[PET-OMat-S (machine-learned potential)] Ti3Ni2Zn (P4/mmm): bulk modulus B = 136 GPa
[SevenNet-l3i5 (machine-learned potential)] InGa6Sb3As4 (R3m): bulk modulus B = 46 GPa
[SevenNet-0 (machine-learned potential)] AlNbRu4Co2 (Pmm2) (remark: doubtful: it relaxed to a cell whose proportions differ from the given one's by over 8%): bulk modulus B = 215 GPa
[PET-OMat-S (machine-learned potential)] CdS (I-4m2), on the lattice of MnS (remark: doubtful): bulk modulus B = 100 GPa [experimental value: unstrained CdS (wurtzite, P63mc): bulk modulus 62 GPa (298 K)]
[PET-OMat-S (machine-learned potential)] Ti4ZrSiN2 (P-6m2): bulk modulus B = 145 GPa
[r²SCAN] Mn5Pd (P-62m): bulk modulus B = 288 GPa
[GGA-PBEsol] NiAl7 (I4/mmm): bulk modulus B = 100 GPa
[GGA-PBEsol] Sc5BiSe4 (Immm): bulk modulus B = 83 GPa
[r²SCAN] CoMn2NbO6 (P1): bulk modulus B = 158 GPa
[PET-OMat-S (machine-learned potential)] V2GaS4 (I4_1/amd): bulk modulus B = 89 GPa
[PET-OMat-S (machine-learned potential)] YCu (Cmcm): bulk modulus B = 64 GPa [experimental value: YCu (Pm-3m): bulk modulus 70.1 GPa (single crystal, from measured single-crystal elastic constants)]
[r²SCAN] ZrPtSi (P-62m): bulk modulus B = 192 GPa
[HSEsol] LaCr2AlO6 (R3) (remark: not the ground state): bulk modulus B = 212 GPa
[GGA-PBEsol] ordered Ba0.75Ca0.25S (P4/mmm): bulk modulus B = 48 GPa
[MACE-MPA-0 (machine-learned potential)] MnNi6 (R-3m): bulk modulus B = 182 GPa
[PET-OMAD-S (machine-learned potential)] PtCd8 (I4/mmm) (remark: doubtful: the cell is unstable against strain in DFT): bulk modulus B = 83 GPa
[SevenNet-0 (machine-learned potential)] NbFe2Si (Fm-3m): bulk modulus B = 272 GPa
[r²SCAN] BeHg3Te4 (I-42m): bulk modulus B = 44 GPa
[MACE-MPA-0 (machine-learned potential)] CsBe4Sb3 (P4/mmm): bulk modulus B = 39 GPa
[GGA-PBEsol] YOs3B2 (P6/mmm): bulk modulus B = 276 GPa
[r²SCAN] Bi2O3 (P-421c): bulk modulus B = 35 GPa [experimental value: bulk modulus 38 GPa (powder, synchrotron X-ray diffraction in a diamond anvil cell)]
[MACE-MPA-0+D3(BJ) (machine-learned potential)] MgZrSe2 (P63/mmc): bulk modulus B = 102 GPa
[GGA-PBEsol] rock-salt ScSb (Fm-3m): bulk modulus B = 72 GPa [experimental value: bulk modulus 58 GPa]
[PET-OMat-S (machine-learned potential)] Co2B3 (P6_3/mmc): bulk modulus B = 261 GPa